## SSeW, two-dimensional crystal, bilayer, parallel stacking, Se over W
GLLB-SC results
calculated E_gap: 1.44 eV

## InSbSe2Te, sheet, two layers, parallel, Te over In
RPBE+D3 results
remark: doubtful: so small a gap may close between the k-points
calculated E_gap: 0.06 eV

## MoSe2, sheet
HSE06@PBE results
remark: doubtful: the step to a band edge, which was taken from another method's bands, may not hold here
calculated E_gap: 2.11 eV

## monoclinic S2Se2SnZr (P2/m, monoclinic), (2,2) superlattice
r2SCAN+D3(BJ) results
calculated E_gap: 0.00 eV

## InGaAl2N4 (P3m1), 2 + 2 superlattice
RPBE results
calculated E_gap: 1.12 eV

## Al2SeTe, two-dimensional crystal, 180°-twisted bilayer with Se in the hollow position
r2SCAN+D3(BJ) results
calculated E_gap: 1.72 eV

## NbWSe2S2 (P3m1), 2 + 2 superlattice
PW91 results
calculated E_gap: 0.00 eV

## BiS4SbSn, two-dimensional crystal, parallel bilayer, S-on-S stacking
DFT-LDA results
calculated E_gap: 0.56 eV

## trigonal C2HfN2Nb2Ti (P3m1, trigonal), (1,1) superlattice
GGA-PBE results
calculated E_gap: 0.00 eV

## GaInSeTe, two-dimensional crystal, bilayer, one layer rotated by 180°, Se directly above Te
revPBE results
calculated E_gap: 0.22 eV

## monoclinic Pb2S2SeSn2Te (Pc, monoclinic), (2,2) superlattice
HSE03 results
remark: doubtful: the step to a band edge, which was taken from another method's bands, may not hold here
calculated E_gap: 0.00 eV

## monoclinic Ge2SSe3Sn2 (Pm, monoclinic), (2,2) superlattice
HSE results
calculated E_gap: 0.95 eV

## trigonal AlInN3Y (P3m1, trigonal)
PBEsol0 results
calculated E_gap: 3.36 eV

## orthorhombic CGe3PbSi2Sn (Pmm2, orthorhombic), (1,1) superlattice
DFT-LDA results
calculated E_gap: 0.00 eV

## tetragonal As2Ga3P (I-4m2, tetragonal)
r2SCAN+D3(BJ) results
calculated E_gap: 1.05 eV

## Pb2HfTiN4 (Cm), 1 + 1 superlattice
PBEsol0 results
calculated E_gap: 3.44 eV

## orthorhombic GeLa2Pt2Si (Imm2, orthorhombic), (1,1) superlattice
r2SCAN+rVV10 results
calculated E_gap: 0.00 eV

## tetragonal GaInSb2 (P-4m2, tetragonal), (2,2) superlattice
GGA-PBE results
calculated E_gap: 0.00 eV
experiment: Ga0.5In0.5Sb (alloy, F-43m): band gap = 0.34 eV

## zinc-blende AlP (F-43m)
WC results
calculated E_gap: 1.44 eV
experiment: band gap = 2.45 eV (300 K, indirect absorption edge)

## TaSTe, sheet
PBE+D3(BJ) results
calculated E_gap: 0.00 eV

## trigonal AlNaS2 (P3m1, trigonal)
HSE results
calculated E_gap: 1.64 eV

## tetragonal Co3Mo2Pt3 (P-4m2, tetragonal)
GGA-PBE results
calculated E_gap: 0.00 eV

## cadmium(II) iodide, two-dimensional crystal
revPBE+D3(BJ)+SOC results
calculated E_gap: 2.14 eV

## Bi2Te3, sheet, two layers, turned 180°, Te over Te
RPBE+D3 results
calculated E_gap: 0.75 eV